Calculated properties

We ran DFT-PBEsol on Cu₃BrI₂ (Imm2, #44) (remark: without LO-TO splitting) and found that its highest phonon wavenumber at q = 0 (without LO–TO splitting) is 167 cm^-1.
When C₂H₂Cl₄ (P2₁/c, #14) (at 1 GPa) is calculated with SevenNet-l3i5+D3(BJ) (machine-learned potential) (remark: without LO-TO splitting), the highest phonon wavenumber at q = 0 (without LO–TO splitting) is 3129 cm^-1.
We ran PET-OMat-S (machine-learned potential) on Co3AsO8 (R-3m) (remark: without LO-TO splitting) and found that its highest phonon wavenumber at q = 0 (without LO–TO splitting) is 647 cm^-1.
When ε-FeSi (P213) is calculated with PET-OMat-S (machine-learned potential) (remark: without LO-TO splitting), the highest phonon wavenumber at q = 0 (without LO–TO splitting) is 467 cm^-1. In experiments on FeSi (P213), the highest zone-centre phonon is 454 cm⁻¹ (cubic B20, single crystal, 4 K, far-infrared reflectivity).